Calculated properties

At the PBE+U level, LiCrSi₂O₆ (C2/c) shows a largest spin moment on one atom of 2.930 μB. Experiment gives LiCrSi2O6 (monoclinic pyroxene, low-temperature, P21/c) an ordered moment of 2.06 μB (powder, for Cr, neutron diffraction). At the DFT-PBEsol level, wurtzite InN (P6₃mc) shows a formation energy of -0.03 eV per atom. Experiment gives InN (P63mc) a formation enthalpy of -4.8 kcal/mol (298 K). At the DFT (r2SCAN) level, HfTaNb₂N₄ (P2/m) (external pressure of 7.5 GPa) shows a longest distance from Hf to its first shell of neighbours of 2.183 Å and a change in volume of -2.257 %. At the HSE06@PBE level, Zr₃Si₃N₈ (P6̄) shows a calculated smallest direct gap of 3.311 eV. According to HSE06@PBE, a two-dimensional crystal of PbBr₂ (under an in-plane biaxial strain of +1.2%) has an electron affinity of 3.99 eV. According to DFT (LDA), orthorhombic tridymite (SiO₂) (C222₁) has a calculated smallest direct gap of 5.842 eV. When SiO2 (P42/mnm) is measured, the optical gap is 8.75 eV (single crystal, 290 K, optical absorption threshold). At the r2SCAN0 level, InAlGa₂O₆ (Cm) (+3.6% [100] uniaxial strain) shows a calculated band gap of 4.91 eV. According to LAK, LaAgO₃ (R3̄c) (initial space group R3̄c) (remark: doubtful) has a density of states within about 0.2 eV of the Fermi level of 0.173 states/eV per atom.